DFT results

Calculations on AlB4Sc in P6/mmm, #191 (superlattice with 2/2 periodicity) with HSE06 yield a computed band-gap energy of 0.00 eV.
Calculations on Lu3O4S3Sc in Amm2, #38 with N12-SX yield a computed band-gap energy of 2.92 eV.
Experimentally, unstrained ZnTe (cubic, F-43m) has a band gap of 2.25 eV (300 K). With DD-r²SCANH, we obtain for zinc telluride (ZnTe) (+1.6% axial strain along [111] at fixed cross-section) a computed band-gap energy of 2.37 eV.
As measured, NNbO2Sr (perovskite) has an optical gap of 1.8 eV. Calculations on NNbO2Sr in Ima2, #46 with HSE06 yield a computed band-gap energy of 2.78 eV.
Calculations on Ir7NiTa4 in C2/m, #12 (biaxial ε_∥ = -1%, (001) plane) with r²SCAN+rVV10+SOC yield a computed band-gap energy of 0.00 eV.
With evGW0@r²SCAN, we obtain for Cd2P3SbSi2 in C2, #5 a computed band-gap energy of 1.45 eV.
Calculations on NbSi2Ta2Zr in I4mm, #107 with HSE06 yield a computed band-gap energy of 0.00 eV.
With r2SCAN, we obtain for InScCu2O2Te2 in P4mm (at 10 GPa) a computed band-gap energy of 0.00 eV.
Calculations on Mg2N4SiSn in I-42m, #121 with HSE06 yield a computed band-gap energy of 2.69 eV.
As measured, Ba3Lu4O9 (R3) has a band gap of 5.64 eV (powder, diffuse reflectance). With HISS+SOC, we obtain for Ba3Lu4O9 in R32, #155 a computed band-gap energy of 5.44 eV.
With HSE06, we obtain for barium aluminum niobate (Ba2AlNbO6) in Fm-3m, #225 a computed band-gap energy of 4.62 eV.
Experiment gives LuH2 (Fm-3m) a band gap of 0 eV (a metal, no gap). Calculations on fluorite-type lutetium dihydride in Fm-3m, #225 with HISS yield a computed band-gap energy of 0.00 eV.